At the DFT-PBEsol level, Mg3Ag (Pm-3m) shows a mean atomic volume of 19.5 Å³ per atom.
According to DFT-r2SCAN, Y2AlTe2Cl5 (C2/m) has an elastic shear modulus of 5 GPa and an E of 12 GPa.
At the Boltzmann equation in r2SCAN level, KNbO2 (P6_3/mmc) (temperature: 300) shows an isotropic average of the lattice thermal conductivity tensor at 300 K (Boltzmann transport, r2SCAN meta-GGA) of 27.44 W/(m K), a smallest principal value of the lattice thermal conductivity tensor at 300 K calculated with the r²SCAN functional of 10.09 W/(m K), a ratio of the largest to the smallest principal lattice thermal conductivity at 300 K calculated with r2SCAN of 3.6, a mode-averaged phonon linewidth normalized by frequency at 300 K with the r2SCAN meta-GGA of 0.7 % and a wave-like tunneling fraction of the lattice thermal conductivity at 300 K from the Boltzmann transport equation with r2SCAN of 0.35 %.
According to r2SCAN+rVV10, Cs2MgGeTe4 (C2) has a mean atomic volume of 40.8 Å³ per atom.
According to DFT-r2SCAN, YZr5O12 (P1) has a formation energy from the elements of -3.58 eV/atom.
According to r2SCAN+U, VO(PO4) (C2) has an elastic shear modulus of 52 GPa and an E of 116 GPa.
According to r2SCAN+rVV10, K4(O2)Cl2 (I4/mmm) has a net magnetic moment μ of 0.00 μB per atom.
According to DFT-r2SCAN, VMnRuRh (F-43m) has a mean atomic volume of 13.7 Å³ per atom.
According to DFT-HSE06, HgTaO3 (P4_12_12) has a calculated band-gap energy of 4.05 eV.
According to r2SCAN with the coupling to phonons, Sc2Pt3Si2 (Pbam) has an electronic specific heat coefficient γ calculated with r2SCAN of 3.16 mJ/(mol K²).
According to DFT-r2SCAN, La2TiTaO3N3 (Pc) has a formation energy from the elements of -2.62 eV/atom.
According to r2SCAN+rVV10, TlInSe2 (I4/mcm) has a maximum directional lattice thermal conductivity at 300 K from the Boltzmann transport equation with r2SCAN of 1.42 W/(m K).
At the r2SCAN+rVV10 level, a Po2Te3(20-1) slab (C2/m) shows a WF of 4.81 eV.
According to DFT-r2SCAN, Ba2YCu (Cmcm) has a mean atomic volume of 42.6 Å³ per atom.
At the an optimally tuned hybrid with spin-orbit coupling level, PtGeIrAsS2 (Pca2_1) shows a calculated band-gap energy of 1.81 eV.
According to DFT-r2SCAN, Ca2NiN2 (I4/mmm) has a mean atomic volume of 15.3 Å³ per atom. In the lab, Ca2NiN2 (I4/mmm) shows a volume of 15.56 Å³/atom (297 K, diffraction).
According to r2SCAN+rVV10, the (10-14) surface of YBiZrO5 (R3m) (remark: may be polar) has a surface energy per unit area of 0.85 J/m^2.
According to DFT-HSE06, Sr3TiGeO7 (I4mm) has a calculated smallest direct gap of 3.86 eV.
At the r2SCAN+rVV10 level, a TlVCl6(31-5) slab (C2/c) shows a surface energy per unit area of 0.22 J/m^2.
At the derived from displacements and Berry phases for the dielectric response (r2SCAN+U) level, NaGdFe2Ti4O12 (P4_2mc) shows an average frequency of the IR-active modes of 140 cm^-1.
According to r2SCAN, quasi-harmonic to first order, inverse Heusler Fe2CoGa has an average linear CTE at 300 K (r2SCAN) of 15.6 ppm/°C, an average linear thermal expansion coefficient from 300 to 1000 K calculated with r2SCAN of 16.6 ppm/°C, a thermodynamic Gruneisen parameter γth at T = 300 K from the r2SCAN meta-GGA of 2.33 and a thermal pressure coefficient αK_T at 300 K calculated with r²SCAN of 7.70 MPa/K.
At the DFT-r2SCAN level, Ba2IrH5 (I4mm) shows a mean atomic volume of 16.4 Å³ per atom.
At the DFT-r2SCAN level, Ac4IrCSeI (P3m1) (wavelength: 633, thickness: 10) shows a CIE b* of 0.0, a CIE 1976 a,b chroma of 2, an integrated solar absorptance A_sol of an optically flat surface of 65 %, a visible light transmittance of a film 10 nm thick of 49 %, a spectral bandwidth of optical hyperbolicity of 0.00 eV and a ΔR between polarizations at 633 nm of 1 points.
At the DFT-r2SCAN level, Li2WO4 (P2/c) shows a density ρ of 5.90 g/cm^3, an energy relative to the most stable decomposition products of 78 meV atom⁻¹ and a cohesive energy of 5.56 eV/atom.
According to DFT-r2SCAN, NiPdO3 (R-3) (temperature: 300) has a relative weight of four-phonon processes in the scattering of heat-conducting phonons at 300 K (r2SCAN Boltzmann transport) of 2.9 %, a phonon MFP at 50% of cumulative κL at 300 K from the Boltzmann transport equation with r2SCAN of 100.1 nm and a κL(isotopically pure)/κL(natural) − 1 (r2SCAN, 300 K) of 3.0 %.
At the r2SCAN+rVV10 level, LiSrGa2AlN4 (P4_2/m) shows an elastic shear modulus of 82 GPa and an E of 205 GPa.
According to r2SCAN+rVV10, Sn3SbTe2 (Immm) has a transport spin polarization (negative if minority spins dominate) of 0.00 %, a Fermi velocity (RMS average) of 8.78 10⁵ m/s, a lowest plasma frequency ωp along any direction of 4.41 eV, a resistivity–mean free path product of 18.7 10⁻¹⁶ Ω m², a best-axis ρλ product of 14.1 10⁻¹⁶ Ω m² and a highest ρλ among the transport axes of 22.6 10⁻¹⁶ Ω m².
At the DFT-r2SCAN level, KCdAlTe3 (C2/c) shows a net magnetic moment μ of 0.00 μB per atom.
At the DFT-HSE06 level, CO2 phase III shows a calculated band-gap energy of 8.27 eV.
At the DFT-r2SCAN level, C40 TaSi2 (P6_222) shows an elastic shear modulus of 157 GPa and an E of 371 GPa. Experiment gives it a shear modulus of 151 GPa (295 K, resonant ultrasound spectroscopy) and a Young's modulus of 359 GPa (295 K, resonant ultrasound spectroscopy).
According to DFT-r2SCAN, Mg2Cu2Be15 (R-3m) (spin-orbit: if heavy) has a 300 K resistivity of 8-nm-wide square nanowires from r2SCAN, corrected for spin-orbit interaction where applicable of 23.8 uOhm cm.
According to DFT-r2SCAN, AgScSi2O6 (C2/c) has a compression modulus of 124 GPa.